DFT results

* wurtzite AlN (P63mc): BLYP mean atomic volume 11.0 Å3/atom; vs experiment: volume = 10.43 Å³/atom (diffraction)
* PdAu2In3 (R3m, #160), +0.5% isotropic strain within the (0001) plane: PET-MAD-S 1.6 (machine-learned potential) mean atomic volume 22.2 Å3/atom
* HfWN2 (P-6, #174), -1.5% isotropic strain within the (0001) plane: DFT-PBE mean atomic volume 11.4 Å3/atom
* indium monotelluride (R3m, #160), +2.4% isotropic strain within the (0001) plane: PET-OMAD-S+D3(BJ) (machine-learned potential) mean atomic volume 33.6 Å3/atom; vs experiment: unstrained InTe (Fm-3m): volume = 29.22 Å³/atom (diffraction)
* zinc silicon nitride (R3m, #160), P = 6 GPa: PET-OMAD-S+D3(BJ) (machine-learned potential) mean atomic volume 10.0 Å3/atom
* LaPtSn (F-43m, #216): DFT-PBEsol mean atomic volume 26.1 Å3/atom; vs experiment: LaPtSn (Pnma): volume = 23.63 Å³/atom (diffraction)
* ThCr2Si2-type YIr2Si2, P = 9 GPa: DFT-PBE mean atomic volume 15.9 Å3/atom; vs experiment: YIr2Si2 (P4/nmm) at ambient pressure: volume = 16.12 Å³/atom (293 K, diffraction)
* stannic oxide (P3_121, #152): DFT-PBE mean atomic volume 18.3 Å3/atom; vs experiment: SnO2 (P42/mnm): volume = 11.91 Å³/atom (diffraction)
* Hf2WCrN2 (P4mm, #99): PET-OMat-S (machine-learned potential) mean atomic volume 12.6 Å3/atom
* Cd4ZnS3Se2 (R3m, #160), +2.4% isotropic strain within the (0001) plane: DFT-r2SCAN mean atomic volume 26.3 Å3/atom
* Y5GaN6 (P-6m2): MACE-MPA-0+D3(BJ) (machine-learned potential) mean atomic volume 16.1 Å3/atom
* In2GaAl2N5 (R3m, #160): PET-OMat-S (machine-learned potential) mean atomic volume 13.0 Å3/atom
* WMoCuAl5 (P4/mmm, #123), -0.8% isotropic strain within the (001) plane: DFT-PBE mean atomic volume 14.6 Å3/atom
* Nb2WMoS8 (Pmm2, #25): r2SCAN+D3(BJ) mean atomic volume 18.7 Å3/atom
* ordered GeS0.5Se0.5 (R-3m, #166): MACE-MPA-0 (machine-learned potential) mean atomic volume 21.4 Å3/atom
* HfTa3Cr2C6 (C2, #5), FM state: DFT-PBEsol mean atomic volume 10.5 Å3/atom
* Sn2Ge3SiN8 (C2/m): MACE-MPA-0 (machine-learned potential) mean atomic volume 11.0 Å3/atom
* Ti2HgO2 (P4mm, #99): DFT-r2SCAN (remark: doubtful: it relaxed to a cell whose proportions differ from the given one's by over 8%) mean atomic volume 16.2 Å3/atom
* HfSnO4 (P-4m2, #115): MACE-MPA-0 (machine-learned potential) mean atomic volume 11.5 Å3/atom
* PHF2 (P2_12_12_1, #19), -1% isotropic strain within the (001) plane: rev-vdW-DF2 mean atomic volume 13.1 Å3/atom
* SnHf3O8 (P3m1, #156), +1.6% isotropic strain within the (0001) plane: SevenNet-0 (machine-learned potential) mean atomic volume 30.6 Å3/atom
* antiperovskite Ca3SnO (Pm-3m, #221): DFT (LDA) mean atomic volume 20.8 Å3/atom; vs experiment: volume = 22.59 Å³/atom (diffraction)
* CsPbBr2Cl (P4/mmm, #123), +2% isotropic strain within the (110) plane: AM05 mean atomic volume 40.1 Å3/atom
* Co2CuNi (Cmmm, #65): DFT-PBEsol mean atomic volume 10.6 Å3/atom
* perovskite cesium cadmium fluoride, -1.6% isotropic strain within the (001) plane: DFT-PBEsol mean atomic volume 17.4 Å3/atom
* FeNiO2 (P3m1, #156), -1.2% isotropic strain within the (0001) plane: DFT-PBE mean atomic volume 9.5 Å3/atom
* Au4PbSnP4 (Amm2, #38), P = 4 GPa: DFT-PBE mean atomic volume 20.4 Å3/atom
* NaLiH2S2 (Pccm, #49): PET-OMat-S (machine-learned potential) mean atomic volume 19.3 Å3/atom
* Hf4Zr3N7 (R-3m): PET-OMAD-S (machine-learned potential) mean atomic volume 11.6 Å3/atom
* NiC6 (P6/mmm, #191): DFT-PBEsol mean atomic volume 8.2 Å3/atom
* w-indium(III) nitride: PBE+D3 mean atomic volume 15.7 Å3/atom; vs experiment: volume = 15.39 Å³/atom (diffraction)
* TlScTi2S6 (Pmm2, #25): PET-OMat-S (machine-learned potential) mean atomic volume 22.5 Å3/atom